crystal & space group & case & expt. & functional & remark & volume [Å³/atom] \\
\hline
lutetium tantalate & No. 31 & - & LuTaO4 (P2/c): volume = 11.92 Å³/atom (diffraction) & SevenNet-l3i5 (machine-learned potential) & - & 21.3 \\
scandium indium oxide (ScIn$_{3}$O$_{6}$) & No. 146 & uniaxial strain ∥ [11-20]: +1% & - & LDA & - & 12.2 \\
AlPS$_{2}$Te$_{2}$ & No. 5 & - & - & PBE+D3(BJ) & - & 28.5 \\
Mo4S5Te3 & Pm & +3% uniaxial strain along [010] & - & PBE+D3(BJ) & - & 20.1 \\
trinickel disulfide & No. 155 & (11-20) biaxial strain, ε = +2.4% & unstrained Ni3S2 (R32): volume = 13.60 Å³/atom (diffraction) & PET-MAD-S 1.6 (machine-learned potential) & - & 13.5 \\
AlBNAs & No. 25 & - & - & PET-OMat-S (machine-learned potential) & - & 12.5 \\
GeSi$_{8}$C$_{3}$ & No. 8 & uniaxial strain ∥ [001]: +1% & - & rev-vdW-DF2 & - & 16.3 \\
TiSiC$_{2}$ & No. 186 & (0001) biaxial strain, ε = -3% & - & PET-MAD-S 1.6 (machine-learned potential) & - & 11.3 \\
NiAs-type manganese telluride & - & - & volume = 25.25 Å³/atom (diffraction) & PBEsol & - & 21.5 \\
ordered Sn$_{0.2}$Si$_{0.8}$C & No. 160 & uniaxial strain ∥ [11-20]: +3% & - & PBEsol & - & 11.6 \\
PTaO$_{4}$ & No. 65 & - & - & SevenNet-0 (machine-learned potential) & - & 9.8 \\
Ge$_{2}$Si & No. 139 & - & - & r²SCAN & doubtful: it relaxed to a cell whose proportions differ from the given one's by over 8% & 19.1 \\